Simulation summary

* PtCo₄Pd [P2/m], lattice fixed to that of MnCo₄Pd: HSEsol theoretical band gap 0.00 eV
* Na₂LaBiTeS₃ [Pm]: evGW@r²SCAN theoretical band gap 3.11 eV
* Cu₂CdSnTe₄ [I4̄2m], +1.5% [100] uniaxial strain: r²SCAN (remark: doubtful: the gap is so narrow that the bands may be crossed or inverted) theoretical band gap 0.13 eV
* BaTiAs₂ [P6₃/mmc], under biaxial strain of +3.6% in the (0001) plane: PBEsol+DMFT theoretical band gap 0.00 eV
* Zr₄SSe₇ [P3m1]: r²SCAN+D3(BJ) theoretical band gap 0.65 eV
* Ca₃SbIBr₂ [P4/mmm]: HSE06 theoretical band gap 2.24 eV
* MgZn7O8 [P3m1], +3% biaxial strain in the (0001) plane, other dimensions held: HSE06 theoretical band gap 2.70 eV
* I₂Br [P1]: HSE06+D3(BJ) theoretical band gap 2.34 eV
* Bi₃AlTe₆ [R3m]: HSE06+D3(BJ) theoretical band gap 0.41 eV
* Li₂PbGeTeS₂Se [Cm]: optB88-vdW theoretical band gap 1.46 eV
* 3R-MoSSe [R3m]: evGW0@PBEsol (remark: doubtful: the step to a band edge, which was taken from another method's bands, may not hold here) theoretical band gap 1.28 eV; vs lab value: MoSSe (Janus 1H monolayer, P3m1): optical gap = 1.75 eV (monolayer, 77 K, photoluminescence)
* BeAlB [F4̄3m]: HSE06 (remark: doubtful) theoretical band gap 0.24 eV
* cubic strontium fluoride: HSE06 theoretical band gap 8.95 eV
* MoCu₂Ni [P4/mmm]: PBEsol theoretical band gap 0.00 eV
* FeIn [Cmmm]: HISS theoretical band gap 0.00 eV
* Pb₂SnSe₃ [Immm], lattice fixed to that of Pb₂SnS₃: r²SCAN+rVV10 theoretical band gap 0.00 eV; vs lab value: Pb2SnSe3 (alloy, Fm-3m): band gap = 0.1 eV (film, doped, 2 K, infrared Landau-level magneto-spectroscopy)
* Nb₃MoRu₂ [P4/mmm]: SCAN theoretical band gap 0.00 eV
* Li₃ScAs₂ [P3̄m1]: r²SCAN+rVV10 theoretical band gap 0.00 eV
* V2Pd8NiRu [C2/m]: HSE06 theoretical band gap 0.00 eV
* Sr2InNbO6 [Fm-3m]: r²SCAN theoretical band gap 4.17 eV
* Ta₃Nb₃Ir₂ [R32]: HSE06 theoretical band gap 0.00 eV
* HgBeZn₂S₂Se₂ [P2], under +1.5% shear between [001] and [010]: GLLB-SC theoretical band gap 2.08 eV
* Li2ScTlS2Se2 [P1], -2.25% uniaxial strain along [010]: GW (G₀W₀@r²SCAN) theoretical band gap 3.03 eV
* CaNb₂O₆ (calcium metaniobate) [C2/m]: MGGAC theoretical band gap 4.35 eV